LuCaS2 in P63/mmc by PET-OMAD-S (machine-learned potential) => volume 20 Å³ per atom
AlAuMg in F-43m by PBEsol => volume 20 Å³ per atom
In2BNP2 in Cm by PET-MAD-S 1.6 (machine-learned potential) => volume 17 Å³ per atom
ScLiTe2 in P-3m1 by r2SCAN => volume 26 Å³ per atom
In2SrSe4 in I422 by optB88-vdW => volume 30 Å³ per atom
D019 GaFe3 by PBEsol => volume 12 Å³ per atom [expt.: GaFe3 (Pm-3m): volume = 12.45 Å³/atom (diffraction)]
vacancy-ordered double perovskite rubidium hexachlorotitanate by PBEsol => volume 27 Å³ per atom [expt.: volume = 27.13 Å³/atom (diffraction)]
ordered Cd0.5Hg0.5Se in P3m1, 3 + 3 superlattice by Stillinger-Weber (force field) => volume 28 Å³ per atom
AlGaIn2Sb4 in Pm by PET-OMat-S (machine-learned potential) => volume 33 Å³ per atom
CdCaSrTeO6 in Cm by r2SCAN => volume 13 Å³ per atom
chalcostibite copper antimony disulfide in Pnma, -2.4% uniaxial strain along [010] by PBEsol => volume 20 Å³ per atom [expt.: unstrained CuSbS2 (Pnma): volume = 20.69 Å³/atom (diffraction)]
alpha-lithium oxide by HSE06 => volume 8 Å³ per atom [expt.: volume = 8.19 Å³/atom (diffraction)]